First-principles data

| Crystal | Symmetry | Theory | Volume [Å³ per atom] | measured |
|---|---|---|---|---|
| nickel disilicide | Fm-3m | GGA-PBEsol | 13.1 | volume 13.17 Å³/atom (diffraction) |